Calculated properties

Crystal & Symmetry & Case & Theory & Remark & Result & measured \\
\hline
magnesium oxide MgO & - & neutral Mg vacancy (V_Mg), supercell of 32 atoms & LDA & doubtful: the moment doesn't fit the electron count, so bands are partly filled on this k-mesh & net spin magnetic moment per cell 1.575 Bohr magnetons; maximum atom-resolved spin moment 0.151 Bohr magnetons & - \\
(110) intermetallic PtNi3Al4 surface & No. 123 & 6.1 Å thin film & PBEsol & - & avg. NN distance r_NN 2.463 Å; extent of the slab's atomic coordinates along the surface normal 4.399 Å; shortest interatomic distance d_min 2.385 Å & - \\
Bi2Sb2Se3Te3 & No. 8 & free-standing 2D crystal, N = 2 layers & HSE06@PBE & - & calculated energy band gap 0.63 eV & - \\
altaite (PbTe) & - & - & RPBE & doubtful: it includes the strain energy of another functional's geometry & ΔE_f -0.42 eV atom⁻¹ & formation enthalpy -16.4 kcal/mol (298 K) \\
(110) δ′-Ti2N surface & - & 7.3 Å thin film & PBEsol & - & E_vac − E_F 3.37 eV & - \\
(11-20) TiSi3C4 surface & No. 156 & 4.7 Å thin film & PBE & - & E_vac − E_F 4.61 eV & - \\
lanarkite (Pb2SO5) & - & Pb-site In (In_Pb) (5-fold site), 25% In doping & PBEsol & - & net spin magnetic moment per cell 1 Bohr magnetons; maximum atom-resolved spin moment 0.423 Bohr magnetons & - \\
GaB6As & No. 5 & neutral B vacancy (V_B) (site 12 of 12), 32-atom simulation cell, with respect to the elemental phases & r2SCAN & - & formation energy 2.96 eV & - \\
tantalum niobium vanadium carbide TaNb3V2C6 & No. 12 & (100) slab, 4.6 Å thin film & PBEsol & - & surface formation energy 3.38 J m-2 & - \\
gallium aluminum phosphide GaAlP2 & No. 160 & neutral antisite Al on the P sublattice (Al_P) (next to 1 Al and 3 Ga), 28-atom simulation cell, with respect to the elemental phases & rSCAN & doubtful: it includes the strain energy of another functional's geometry & formation energy 3.72 eV & - \\
Ge4SSe3 & - & S-site I (I_S) in a sheet, 1 in every 4 substituted & HSE03 & - & maximum atom-resolved spin moment 0.137 Bohr magnetons & - \\
intermetallic Mo6IrCu & No. 123 & neutral Cu vacancy (V_Cu), supercell of 32 atoms & PBE & - & DOS within ~0.4 eV of E_F 0.897 states/eV per atom & - \\
Ge4S2SeTe & - & free-standing 2D crystal & r²SCAN+rVV10 & doubtful & ionization potential 4.35 eV & - \\
KNaI2 & R-3m & (11-20) surface, 9.4 Å film & PBEsol & - & surface formation energy 0.19 J m-2 & - \\
(001) pyrite-type NiS2 surface & No. 205 & 5.5 Å thin film & PBE & - & DOS within ~0.2 eV of E_F 0.528 states/eV per atom & - \\
TiO2 & Imma & neutral Ti vacancy, under +3% of biaxial strain in the (100) plane, 30-atom cell & PBEsol & doubtful & net spin magnetic moment per cell 4 Bohr magnetons; maximum atom-resolved spin moment 0.473 Bohr magnetons & - \\
Sr & Im-3m & (110) surface, 6.6 Å film & PBEsol & - & E_vac − E_F 2.47 eV & Sr (Fm-3m): work function 2.75 eV (polycrystal, preferred literature value) \\
low cristobalite (SiO2) & - & neutral O vacancy (V_O), supercell of 24 atoms & r2SCAN & - & average nearest-neighbor outward relaxation at the defect site -0.292 Å; largest displacement of a host atom 0.885 Å & - \\
lanthanum platinum silicide LaPt3Si & No. 25 & Si-site Ge (Ge_Si), 1 in every 6 substituted & PET-MAD-S 1.6 (machine-learned potential) & - & substitution energy E_sub 0.80 eV & - \\
magnesium zinc oxide MgZn2O3 & No. 156 & - & PW91 & - & calculated widest band gap in the vicinity of the Fermi level 1.339 eV; calculated gap between the highest occupied and lowest unoccupied levels 1.339 eV & MgZn2O3 (alloy, P63mc): band gap 3.99 eV (film, optical transmission) \\
TaSi2 & I4/mmm & (001) surface, 16.3 Å film & revPBE & doubtful: it includes the strain energy of another functional's geometry & surface formation energy 1.86 J m-2 & - \\
Ti2SeS & Imm2 & Te substituting for Se, 12.5% Te & r2SCAN & - & DOS within ~0.4 eV of E_F 0.310 states/eV per atom & - \\
aluminum nitride AlN & - & (10-10) slab, 13.5 Å thin film & PBEsol & - & surface formation energy 2.31 J m-2 & - \\
(001) Ta3Ge4Si2 surface & No. 5 & 6.7 Å thin film & SevenNet-l3i5 (machine-learned potential) & - & surface formation energy 1.62 J m-2 & - \\